First-principles data

hafnium tin selenide (HfSnSe4) (C2/m), two-dimensional crystal, 2 layers by PBE+D3(BJ) -> density of states within about 0.2 eV of the Fermi level 0.224 states/eV per atom
wurtzite CdSe (P63mc), (10-10) surface, 11.2 Å film by PBE -> ionization potential 5.64 eV [experiment: CdSe (P63mc): ionisation energy = 6.6 eV (photoemission threshold)]
SnSiO4 (C2221) by RPBE (remark: doubtful: it includes the strain energy of another functional's geometry) -> energy of formation -1.93 eV per atom
Mn3Sn intermetallic (P63/mmc), (0001) surface, 6.4 Å film by PBEsol -> net moment 1.48 μB per atom
Ru2CoCuAl8 intermetallic (P4/mmm), point defect Fe_Ru (next to 8 Al and 2 Co), 1 in 8 by PBEsol -> density of states within about 0.4 eV of the Fermi level 0.423 states/eV per atom
Sb2Te2S, sheet by PET-MAD-S 1.6 (machine-learned potential) -> energy of mixing from Sb2Te3 and Sb2S3 as such sheets 37.40 meV/atom
hafnium zirconium niobium nitride (HfZr2NbN4) (P-6m2), point defect B_N (next to 3 Nb and 3 Zr), 1 in 16 by PBEsol -> density of states within about 0.4 eV of the Fermi level 0.298 states/eV per atom
chromium tantalum niobium oxide (Cr2TaNbO8) (C222) by PBE -> largest spin moment on one atom 2.783 μB, energy of mixing from CrNbO4 and CrTaO4 in the I-4m2 structure 0.504 meV/atom
zirconium tin telluride (ZrSnTe4) (P2/m), neutral point defect Sn_i, 24-atom cell, from the pure elements by r2SCAN (remark: doubtful: it includes the strain energy of another functional's geometry) -> defect formation energy 0.39 eV
Sb3AsP4 (P1) by PBE+D3(BJ) -> density 5.299 g/cm³, mean distance to the nearest neighbour 2.482 Å, lattice constant a 5.656 Å, lattice constant b 5.657 Å, lattice constant c 5.877 Å, mean distance from As to its 3 nearest neighbours 2.395 Å
scandium indium nitride (Sc5InN6) (C2/m) by PBE (remark: without LO-TO splitting) -> top optical phonon 605 cm⁻¹
barium zirconium titanium oxide (Ba2ZrTiO6) (P4/mmm) by LDA (remark: doubtful: it includes the strain energy of another functional's geometry) -> energy of formation -3.56 eV per atom
cadmium mercury bromide (CdHgBr4) (P-4m2), point defect Li_Cd, under +2% of biaxial strain in the (001) plane, 1 in 4 by PBE+D3(BJ) -> lattice constant a 4.257 Å, lattice constant c 10.71 Å, mean distance from the doped site to its 4 nearest neighbours 2.522 Å, change in volume per atom -3.030 %
Ga3PAsSb (P3m1), neutral point defect Sb_As, 24-atom cell, from the pure elements by PET-OMAD-S (machine-learned potential) -> defect formation energy 0.52 eV
gallium scandium nitride (Ga2ScN3) (P63mc) by PBE -> lattice constant a 3.316 Å, lattice constant c 16.02 Å
SbSBr (Pnma) by PBE+D3(BJ) -> lattice constant a 8.178 Å, lattice constant b 3.929 Å, lattice constant c 9.709 Å, density 4.976 g/cm³, mean distance to the nearest neighbour 2.654 Å, mean distance from Sb to its 5 nearest neighbours 2.743 Å [experiment: a = 8.26, b = 3.97, c = 9.79 Å (diffraction, on the paper's own axes), density = 4.94 g/cm³ (298 K, X-ray)]